Relaxed structures from a DFT study of Nb on Ge's site in GeO2 (P3121)

They can include metastable forms and reference structures, such as a clean host or a free molecule. Learned potentials proposed many of the starting structures, and made any amorphous part.

A periodic cell (23 Ge, 1 Nb and 48 O atoms, net moment 1 μB), relaxed in DD-RSH-CAM with forces of up to 0.13 eV/Å left:
72
Lattice="-4.9875 -8.6387 0 -9.9751 0 0 0 0 -11.3487" pbc="T T T"
Ge -11.081 -2.022 -11.32
O -4.305 -4.68 -10.875
O -6.588 -0.378 -10.912
O -9.22 -4.805 -10.755
O -1.697 -0.508 -10.782
O -13.878 -7.33 -10.195
O -8.665 -7.379 -10.023
O -11.212 -3.111 -9.995
O -6.207 -2.93 -10.022
Ge -5.236 -4.246 -9.492
Nb -7.751 -0.012 -9.463
Ge -2.666 0 -9.459
Ge -10.223 -4.392 -9.422
O -11.199 -5.703 -8.894
O -6.227 -5.525 -8.92
O -3.673 -1.263 -8.897
O -8.902 -1.31 -8.711
O -4.234 -3.834 -8.159
O -6.69 -8.128 -8.133
O -11.578 -8.264 -8.016
O -9.289 -3.962 -8.039
Ge -6.099 -6.615 -7.593
Ge -3.633 -2.343 -7.567
Ge -11.046 -6.718 -7.501
Ge -8.708 -2.456 -7.459
O -4.474 -6.859 -7.083
O -9.422 -6.853 -6.989
O -7.06 -2.616 -7.001
O -2.044 -2.598 -6.975
O -4.552 -1.73 -6.252
O -11.964 -6.076 -6.196
O -6.949 -6.031 -6.213
O -9.52 -1.865 -6.07
Ge -13.591 -6.288 -5.7
Ge -6.154 -1.964 -5.692
Ge -8.555 -6.241 -5.644
Ge -1.184 -2.01 -5.609
O -4.235 -4.786 -5.159
O -9.189 -4.751 -5.08
O -6.765 -0.471 -5.117
O -1.753 -0.473 -5.119
O -13.728 -7.378 -4.378
O -8.681 -7.334 -4.322
O -11.261 -3.084 -4.273
O -6.194 -3.024 -4.343
Ge -7.708 -8.635 -3.785
Ge -5.202 -4.314 -3.818
Ge -7.74 0.001 -3.783
Ge -10.193 -4.321 -3.748
O -6.267 -5.552 -3.29
O -11.183 -5.613 -3.225
O -8.737 -1.261 -3.187
O -3.686 -1.303 -3.249
O -11.751 -8.166 -2.45
O -4.194 -3.885 -2.489
O -6.743 -8.16 -2.449
O -9.224 -3.851 -2.409
Ge -6.168 -6.626 -1.955
Ge -11.141 -6.673 -1.875
Ge -8.599 -2.352 -1.866
Ge -3.557 -2.395 -1.927
O -4.532 -6.78 -1.488
O -6.972 -2.571 -1.373
O -1.953 -2.605 -1.354
O -9.539 -6.906 -1.317
O -12.047 -6.021 -0.565
O -7.032 -6.04 -0.59
O -4.427 -1.785 -0.583
O -9.453 -1.781 -0.478
Ge -3.717 -6.186 -0.101
Ge -6.051 -1.924 -0.073
Ge -8.621 -6.295 -0.001

A periodic cell (24 Ge and 48 O atoms), relaxed in DD-RSH-CAM with forces of up to 0.15 eV/Å left:
72
Lattice="-4.9875 -8.6387 0 -9.9751 0 0 0 0 -11.3487" pbc="T T T"
Ge -8.632 -6.278 -11.342
Ge -3.635 -6.278 -11.334
Ge -6.141 -1.969 -11.341
Ge -1.149 -1.951 -11.346
O -9.242 -4.769 -10.807
O -4.23 -4.772 -10.778
O -6.739 -0.463 -10.786
O -1.77 -0.453 -10.789
O -13.697 -7.358 -10.002
O -8.703 -7.33 -9.986
O -11.2 -3.024 -10.004
O -6.211 -3.047 -10.008
Ge -10.196 -4.299 -9.456
Ge -12.686 -8.624 -9.444
Ge -7.711 -8.617 -9.44
Ge -5.206 -4.308 -9.44
O -11.197 -5.568 -8.889
O -6.203 -5.586 -8.886
O -8.705 -1.244 -8.868
O -3.736 -1.241 -8.878
O -11.696 -8.154 -8.121
O -6.72 -8.167 -8.111
O -9.201 -3.84 -8.132
O -4.234 -3.834 -8.109
Ge -11.094 -6.653 -7.561
Ge -6.108 -6.668 -7.553
Ge -8.608 -2.341 -7.551
Ge -3.626 -2.333 -7.555
O -9.485 -6.88 -7.017
O -4.497 -6.888 -7.014
O -6.991 -2.561 -7.021
O -2.009 -2.547 -7.029
O -11.981 -6.061 -6.21
O -6.992 -6.063 -6.209
O -9.486 -1.771 -6.191
O -4.499 -1.75 -6.194
Ge -13.588 -6.292 -5.664
Ge -8.601 -6.287 -5.667
Ge -11.102 -1.984 -5.663
Ge -6.114 -1.973 -5.664
O -9.203 -4.788 -5.097
O -4.226 -4.791 -5.112
O -6.718 -0.471 -5.103
O -1.716 -0.482 -5.09
O -11.224 -3.087 -4.352
O -13.684 -7.372 -4.334
O -8.691 -7.373 -4.34
O -6.216 -3.062 -4.34
Ge -10.205 -4.337 -3.774
Ge -5.205 -4.328 -3.781
Ge -7.704 -0.013 -3.774
Ge -2.707 -0.004 -3.77
O -11.192 -5.63 -3.234
O -6.208 -5.599 -3.224
O -8.707 -1.292 -3.235
O -3.73 -1.261 -3.215
O -11.74 -8.192 -2.418
O -6.73 -8.173 -2.429
O -9.266 -3.852 -2.418
O -4.234 -3.85 -2.447
Ge -11.122 -6.686 -1.879
Ge -6.131 -6.665 -1.88
Ge -8.638 -2.35 -1.881
Ge -3.641 -2.345 -1.885
O -9.516 -6.912 -1.323
O -4.528 -6.883 -1.324
O -7.034 -2.585 -1.327
O -2.032 -2.565 -1.336
O -7.028 -6.05 -0.551
O -9.52 -1.712 -0.55
O -12.004 -6.061 -0.543
O -4.533 -1.744 -0.545

A periodic cell (23 Ge, 1 Nb and 48 O atoms, charge -1), relaxed in HSE06 with forces of up to 0.34 eV/Å left:
72
Lattice="-4.9875 -8.6387 0 -9.9751 0 0 0 0 -11.3487" pbc="T T T"
Ge -6.166 -2.165 -11.065
O -9.233 -4.737 -10.878
O -6.409 -0.364 -10.897
O -4.086 -4.789 -10.84
O -1.764 -0.404 -10.835
O -13.758 -7.542 -10.254
O -8.712 -7.28 -9.975
O -11.212 -2.998 -9.991
O -7.508 -2.166 -9.795
Ge -5.242 -4.083 -9.687
Ge -10.193 -4.309 -9.485
Nb -7.673 -0.234 -9.511
Ge -7.684 -8.573 -9.441
O -6.227 -5.44 -9.042
O -11.205 -5.615 -8.935
O -3.72 -1.202 -8.859
O -9.05 -0.952 -8.363
O -4.249 -3.832 -8.211
O -11.568 -8.209 -8.114
O -6.677 -8.064 -8.127
O -9.232 -3.918 -8.094
Ge -6.047 -6.501 -7.686
Ge -11 -6.668 -7.563
Ge -3.594 -2.374 -7.577
Ge -8.659 -2.393 -7.49
O -4.403 -6.78 -7.171
O -9.353 -6.855 -7.062
O -6.978 -2.611 -7.052
O -1.958 -2.634 -7.039
O -11.885 -6.088 -6.178
O -6.872 -5.969 -6.228
O -4.45 -1.776 -6.176
O -9.424 -2.034 -5.947
Ge -13.549 -6.303 -5.722
Ge -8.49 -6.264 -5.669
Ge -6.101 -1.999 -5.687
Ge -11.11 -2.094 -5.599
O -6.705 -0.46 -5.162
O -9.137 -4.769 -5.076
O -4.167 -4.775 -5.149
O -1.727 -0.544 -5.095
O -13.746 -7.441 -4.411
O -8.67 -7.391 -4.353
O -11.331 -3.19 -4.264
O -6.226 -3.065 -4.316
Ge -5.196 -4.362 -3.808
Ge -7.722 -0.068 -3.806
Ge -2.738 -0.081 -3.759
Ge -10.188 -4.389 -3.738
O -11.157 -5.752 -3.285
O -6.264 -5.652 -3.332
O -8.682 -1.389 -3.226
O -3.812 -1.315 -3.188
O -11.724 -8.296 -2.433
O -6.724 -8.256 -2.41
O -4.218 -3.96 -2.434
O -9.252 -3.927 -2.345
Ge -11.049 -6.797 -1.898
Ge -6.115 -6.7 -1.949
Ge -8.56 -2.414 -1.812
Ge -3.683 -2.418 -1.822
O -4.446 -6.876 -1.524
O -9.398 -6.979 -1.394
O -1.997 -2.598 -1.394
O -6.969 -2.724 -1.218
O -11.91 -6.103 -0.564
O -6.943 -6.037 -0.566
O -9.499 -1.657 -0.546
O -4.496 -1.896 -0.411
Ge -13.578 -6.301 -0.108
Ge -8.582 -6.268 -0.028
Ge -1.156 -1.939 -0.027

A periodic cell (23 Ge, 1 Nb and 48 O atoms, charge -1), relaxed in DD-RSH-CAM with forces of up to 0.27 eV/Å left:
72
Lattice="-4.9875 -8.6387 0 -9.9751 0 0 0 0 -11.3487" pbc="T T T"
Ge -6.185 -2.181 -11.046
O -9.25 -4.783 -10.86
O -6.418 -0.406 -10.889
O -4.123 -4.838 -10.815
O -1.772 -0.452 -10.807
O -13.719 -7.561 -10.283
O -8.674 -7.3 -10.007
O -11.182 -3.023 -10.023
Ge -5.234 -4.083 -9.688
O -7.507 -2.126 -9.748
Ge -10.177 -4.306 -9.49
Nb -7.649 -0.218 -9.496
Ge -7.662 -8.562 -9.443
O -6.187 -5.403 -9.001
O -11.159 -5.585 -8.897
O -3.669 -1.16 -8.814
O -4.241 -3.769 -8.26
O -9.011 -0.905 -8.346
O -6.661 -8.007 -8.174
O -9.211 -3.854 -8.155
O -11.551 -8.161 -8.14
Ge -6.048 -6.481 -7.679
Ge -11.003 -6.649 -7.556
Ge -3.595 -2.352 -7.58
Ge -8.64 -2.363 -7.533
O -4.44 -6.756 -7.131
O -9.388 -6.821 -7.026
O -6.997 -2.57 -7.044
O -1.996 -2.622 -7.013
O -6.906 -5.98 -6.259
O -11.921 -6.111 -6.206
O -4.479 -1.806 -6.204
O -9.448 -2.078 -6.014
Ge -13.552 -6.329 -5.713
Ge -8.487 -6.279 -5.667
Ge -6.103 -2.016 -5.697
Ge -11.1 -2.125 -5.614
O -4.163 -4.839 -5.105
O -1.699 -0.612 -5.052
O -6.691 -0.512 -5.128
O -9.117 -4.825 -5.025
O -13.697 -7.48 -4.438
O -8.607 -7.434 -4.402
O -6.192 -3.104 -4.372
O -11.277 -3.222 -4.304
Ge -5.188 -4.369 -3.812
Ge -7.693 -0.079 -3.804
Ge -2.705 -0.094 -3.762
Ge -10.166 -4.395 -3.735
O -6.24 -5.63 -3.303
O -11.129 -5.722 -3.248
O -8.616 -1.384 -3.195
O -3.768 -1.29 -3.154
O -11.717 -8.246 -2.467
O -4.237 -3.907 -2.468
O -6.721 -8.212 -2.441
O -9.259 -3.889 -2.368
Ge -11.069 -6.776 -1.895
Ge -6.132 -6.683 -1.95
Ge -8.58 -2.409 -1.804
Ge -3.707 -2.403 -1.823
O -4.492 -6.844 -1.494
O -9.45 -6.956 -1.364
O -2.059 -2.589 -1.349
O -7.044 -2.728 -1.14
O -11.962 -6.122 -0.591
O -6.992 -6.065 -0.595
O -9.557 -1.681 -0.585
O -4.566 -1.931 -0.449
Ge -13.598 -6.314 -0.106
Ge -8.6 -6.281 -0.032
Ge -1.177 -1.957 -0.025
